When AgVTiZr$_{3}$ (space group I4/mmm) is calculated with DFT (PBEsol) (remark: doubtful), the average DOS within approximately ±0.4 eV of the Fermi level is 1.258 states/eV per atom, the spin polarisation of the electronic states near the Fermi level is -5.48 % and the maximum site-projected spin moment is 1.171 μB.

When a neutral vacant tin site (Va$_{\mathrm{Sn}}$) (site 1 of 3) in Sn$_{4}$Ir$_{3}$RhCa$_{2}$ (space group P-4m2) (30-atom cell) is calculated with DFT (PBEsol), the average DOS within approximately ±0.4 eV of the Fermi level is 0.484 states/eV per atom.

When FeScC$_{2}$ (space group P4/nmm) is calculated with r2SCAN+rVV10, the total magnetic moment per atom is 0.45 Bohr magnetons per atom.

When a substitutional tin impurity at the aluminum site (Sn$_{\mathrm{Al}}$) in Al$_{4}$RhMg$_{2}$Ge$_{2}$ (space group C2/m) (1 in 16) is calculated with PET-OMAD-S (machine-learned potential), the energy of substitution is 0.91 eV.

When a (1 1 0)-oriented surface of Fe$_{2}$V$_{3}$ (space group P4/mmm) (4.1 Å film) is calculated with DFT (PBEsol), the total magnetic moment per atom is 0.00 Bohr magnetons per atom.

In the lab, HfTiO4 (columbite-type (alpha-PbO2), disordered cations, Pbcn) shows a bulk modulus of 147 GPa (ceramic, 300 K, high-pressure x-ray diffraction). We ran PBE0 on HfTiO4 (space group I41md) and found that its bulk modulus K is 230 GPa.

We ran DFT (PBEsol) on a substitutional potassium impurity at the barium site (K$_{\mathrm{Ba}}$) in Ag$_{6}$BaP$_{2}$ (space group P4/mmm) (1 in 4) and found that its average DOS within approximately ±0.4 eV of the Fermi level is 0.318 states/eV per atom.

When Hf$_{3}$C$_{2}$N (space group C2/m) is calculated with DFT (PBEsol), the average volume per atom is 11.9 Å3/atom.

When FeZnPO$_{5}$ (space group P-1) is calculated with r2SCAN meta-GGA, the a-axis lattice constant is 5.448 Å, the lattice parameter b is 5.450 Å and the c lattice constant is 7.002 Å.

When CoRh$_{2}$ (space group P-3m1) is calculated with DFT (PBEsol), the bulk modulus K is 269 GPa.

We ran HSE06 hybrid DFT on a (100) film of ZrCoPt2 (about 8 Å thick ({110} on the underlying tetragonal axes), with Fe for the outermost Co) and found that its average DOS within approximately ±0.2 eV of the Fermi level is 0.343 states/eV per atom, its spin polarisation of the electronic states near the Fermi level is -4.06 % and its maximum site-projected spin moment is 3.582 μB.

We ran DFT-LDA on Sn$_{2}$TeSe$_{6}$ (space group C2/m) (remark: doubtful: it includes the strain energy of another functional's geometry) and found that its formation energy from the elements is -0.22 eV per atom.